Computed values

DFT (PBE) predicts that baddeleyite-type HfO2 (ε_[010] = +1.6%, uniaxial) has a lattice constant a of 5.129 Å, a lattice constant b of 5.295 Å, a lattice constant c of 5.316 Å, a density of 9.818 g/cm³, a mean distance to the nearest neighbour of 2.097 Å and a shortest distance from Hf to its first shell of neighbours of 2.064 Å. Measurements on HfO2 (P21/c) find a = 5.117, b = 5.175, c = 5.291 Å (on the paper's own axes). Measurements on unstrained HfO2 (monoclinic, P21/c) find a density of 10.3 g/cm³ (powder). DFT (PBEsol) gives GeSb2SeTe3 [Imm2] a lattice constant a of 5.891 Å, a lattice constant b of 5.997 Å, a lattice constant c of 11.91 Å, a density of 6.138 g/cm³ and a mean distance to the nearest neighbour of 2.780 Å. DFT (PBEsol) gives FeNiB2 [I-4m2] (-1.5% biaxial strain in the (110) plane) a lattice constant a of 2.921 Å, a lattice constant c of 14.34 Å, a density of 7.396 g/cm³, a mean distance to the nearest neighbour of 1.917 Å, a shortest distance from B to its first shell of neighbours of 1.789 Å and a longest distance from B to its first shell of neighbours of 1.789 Å. DFT (PBEsol) predicts that In2AlP2As [P3m1] has a lattice constant a of 4.103 Å, a lattice constant c of 10.10 Å, a density of 4.439 g/cm³ and a mean distance to the nearest neighbour of 2.491 Å. DFT (PBEsol) gives NbMo3 [P4/mmm] a lattice constant a of 4.470 Å, a lattice constant c of 3.163 Å, a density of 10.00 g/cm³ and a mean distance to the nearest neighbour of 2.738 Å. DFT (PBEsol) predicts that Sn2Ge4Se3Te3 [Cm] has a lattice constant a of 7.130 Å, a lattice constant b of 12.50 Å, a lattice constant c of 7.328 Å, a density of 6.167 g/cm³, a mean distance to the nearest neighbour of 2.734 Å and a β of the conventional cell of 108.9 °. DFT (r2SCAN) predicts that Ge3Hf3N8 [P-6] (-3% biaxial strain parallel to (0001)) has a lattice constant a of 8.256 Å, a lattice constant c of 3.314 Å, a density of 7.346 g/cm³, a mean distance to the nearest neighbour of 1.883 Å, a shortest distance from Ge to its first shell of neighbours of 1.815 Å and a longest distance from Ge to its first shell of neighbours of 1.911 Å. DFT (r2SCAN) predicts that cubic V3Si has a lattice constant a of 4.682 Å, a density of 5.853 g/cm³, a mean distance to the nearest neighbour of 2.410 Å, a shortest distance from V to its first shell of neighbours of 2.341 Å and a longest distance from V to its first shell of neighbours of 2.867 Å. In the lab, it shows a = 4.71 Å and a density of 5.74 g/cm³ (specific gravity). DFT (PBEsol) predicts that MgCd4O5 [Cm] (at 10 GPa) has a lattice constant a of 11.33 Å, a lattice constant b of 3.362 Å, a lattice constant c of 8.423 Å, a density of 6.570 g/cm³, a mean distance to the nearest neighbour of 2.044 Å and a shortest distance from Mg to its first shell of neighbours of 1.913 Å. DFT (PBE) gives TaNbCo6 [P4/mmm] (external pressure of 16 GPa) a lattice constant a of 3.568 Å, a lattice constant c of 7.135 Å, a density of 11.47 g/cm³, a mean distance to the nearest neighbour of 2.520 Å, a shortest distance from Ta to its first shell of neighbours of 2.523 Å and a longest distance from Ta to its first shell of neighbours of 2.527 Å. DFT (PBE) predicts that CdZnSnO4 [Pmma] (-1.6% biaxial strain parallel to (001)) has a lattice constant a of 6.168 Å, a lattice constant b of 3.254 Å, a lattice constant c of 9.243 Å, a density of 6.455 g/cm³, a mean distance to the nearest neighbour of 2.054 Å and a shortest distance from Sn to its first shell of neighbours of 2.003 Å. DFT (r2SCAN) gives NbWAs2P2 [Cm] (ε_[001] = -1.5%, uniaxial) a lattice constant a of 8.930 Å, a lattice constant b of 3.347 Å, a lattice constant c of 7.505 Å, a density of 8.180 g/cm³, a mean distance to the nearest neighbour of 2.525 Å and a shortest distance from Nb to its first shell of neighbours of 2.610 Å. DFT (PBEsol) gives Al5B2P7 [Imm2] (-1.5% biaxial strain parallel to (001)) a lattice constant a of 3.577 Å, a lattice constant b of 25.34 Å, a lattice constant c of 5.341 Å, a density of 2.561 g/cm³, a mean distance to the nearest neighbour of 2.166 Å and a shortest distance from B to its first shell of neighbours of 1.981 Å. DFT (PBE) predicts that InSb [P-6m2] has a lattice constant a of 3.395 Å, a lattice constant c of 5.549 Å, a density of 7.090 g/cm³ and a mean distance to the nearest neighbour of 3.395 Å. In experiments on InSb (F-43m), the density is 5.775 g/cm³ (298 K). DFT (PBEsol) gives KCoF3 [P4/mmm] (ε_[110] = -0.8%, uniaxial) a lattice constant a of 3.993 Å, a lattice constant c of 8.130 Å, a density of 3.973 g/cm³, a mean distance to the nearest neighbour of 2.166 Å, a shortest distance from F to its first shell of neighbours of 1.996 Å and a longest distance from F to its first shell of neighbours of 2.032 Å. Measurements on unstrained KCoF3 (cubic perovskite, Pm-3m) find a density of 3.821 g/cm³ (298 K, X-ray density). DFT (PBEsol) gives TiTaSi4 [F222] a lattice constant a of 4.772 Å, a lattice constant b of 8.239 Å, a lattice constant c of 8.581 Å, a density of 6.716 g/cm³ and a mean distance to the nearest neighbour of 2.533 Å. DFT (PBE) gives Ag3Cu3Sn2 [Pm] a lattice constant a of 5.185 Å, a lattice constant b of 4.601 Å, a lattice constant c of 5.739 Å, a density of 9.118 g/cm³, a mean distance to the nearest neighbour of 2.787 Å and a β of the conventional cell of 91.24 °. rev-vdW-DF2 predicts that WZr2SnSe8 [Pm] (at 4 GPa) has a lattice constant a of 6.563 Å, a lattice constant b of 3.601 Å, a lattice constant c of 11.81 Å, a density of 6.772 g/cm³, a mean distance to the nearest neighbour of 2.610 Å and a mean distance from the Se site to its 3 nearest neighbours of 2.655 Å. DFT (PBEsol) predicts that HfZrTiN3 [P3m1] (-1.5% biaxial strain in the (0001) plane) has a lattice constant a of 3.089 Å, a lattice constant c of 7.739 Å, a density of 9.337 g/cm³, a mean distance to the nearest neighbour of 2.177 Å, a shortest distance from Ti to its first shell of neighbours of 2.122 Å and a longest distance from Ti to its first shell of neighbours of 2.163 Å. DFT (PBEsol) predicts that HfZrTi2O8 [P2] has a lattice constant a of 5.467 Å, a lattice constant b of 5.481 Å, a lattice constant c of 5.744 Å, a density of 5.391 g/cm³, a mean distance to the nearest neighbour of 1.946 Å and a β of the conventional cell of 118.0 °. DFT (PBE) gives Nb2V2CN3 [Cm] (ε_[001] = -2%, uniaxial) a lattice constant a of 10.15 Å, a lattice constant b of 3.076 Å, a lattice constant c of 5.185 Å, a density of 7.114 g/cm³, a mean distance to the nearest neighbour of 2.050 Å and a shortest distance from Nb to its first shell of neighbours of 2.054 Å. PBE+U predicts that Hg3Co3B4O12 [R3] has a lattice constant a of 8.588 Å and a lattice constant c of 13.20 Å. DFT (PBEsol) predicts that SnGe [I-4m2] (+1% uniaxial strain along [110]) has a lattice constant a of 5.485 Å, a lattice constant c of 3.015 Å, a density of 7.007 g/cm³, a mean distance to the nearest neighbour of 2.844 Å, a shortest distance from Ge to its first shell of neighbours of 2.844 Å and a longest distance from Ge to its first shell of neighbours of 3.015 Å. rev-vdW-DF2 gives GaP [P6_3/mmc] (external pressure of 3 GPa) a lattice constant a of 3.881 Å, a density of 3.858 g/cm³, a mean distance to the nearest neighbour of 2.241 Å and a mean distance from the Ga site to its 3 nearest neighbours of 2.241 Å. When GaP (F-43m) at ambient pressure is measured, the density is 4.1 g/cm³.